Compound, Space group, System, Theory, Calculated bandgap energy [eV], lab value
CdPbS2, R3m, -, PBEsol+D3, 1.3, -
stishovite (SiO2), P42/mnm, at 5 GPa, PBE0, 8.5, "SiO2 (P42/mnm) at ambient pressure: optical gap = 8.75 eV (single crystal, 290 K, optical absorption threshold)"
ordered Si2.5Ge0.5N4, Pm, +0.75% (001) biaxial strain, HSE06@PBE, 5.3, -
gallium telluride, -, "2D sheet, using the GaSe cell parameters", LDA (VWN), 0.6, -
ordered LaTa0.5Nb0.5O4, C2, -2.25% (100) biaxial strain, HSE06@PBE, 5.7, -
Ta3Ge5, Pmmm, -, PBEsol+SOC, 0.0, -
Ca3PbF8, Cmmm, -1.5% (001) biaxial strain, HSE06@PBE, 6.5, -
TiSiC2, P63mc, "ε_biax = -3% in the (0001) plane, all other strains zero", r2SCAN meta-GGA, 1.1, -
ordered Ta0.5Nb0.5HfC2, Pmmm, -, GGA-PBEsol, 0.0, -
TaVO5, P2/m, at p = 20 GPa, GGA-PBE, 0.6, -
In4P3As, Cm, -, PBE+D3(BJ), 0.4, -
InAl2P3, P3m1, -, GGA-PBE, 1.3, -
gallium nitride, P-6m2, at p = 10 GPa, HSE06 hybrid DFT, 0.0, GaN (P63mc) at ambient pressure: band gap = 3.44 eV (direct)
AgNaBr2, R-3m, -, GGA-PBE, 2.2, -
AlI3, -, "sheet, +1% biaxial strain in its plane", GGA-PBE, 2.5, -
ZrSi2C3, P3m1, -, rVV10, 0.0, -
strontium titanate, Imma, -2.4% (001) biaxial strain, GGA-PBE, 1.9, "unstrained SrTiO3 (perovskite): band gap = 3.2 eV (indirect, approximate)"
KInClBr, P4mm, -, GW (G₀W₀@PBE), 4.0, -
Sn2FeH6, Fm-3m, using the Pb2FeH6 cell parameters, HSE06 hybrid DFT, 1.0, -
rutile titanium dioxide, P42/mnm, -, AM05, 1.8, band gap = 3.0 eV (rutile)
ZrMo3Te8, Pm, -, r2SCAN meta-GGA, 0.0, -
ordered Ga1.5Al0.5AsBi, Cm, -, DFT-LDA, 0.0, -
ordered KTa0.5Nb0.5O3, P4/mmm, -, GGA-PBE, 1.8, KTa0.5Nb0.5O3 (alloy): band gap = 3.6 eV
In4Ga4SSe7, P3m1, -1.5% biaxial strain in the (0001) plane, rSCAN, 1.2, -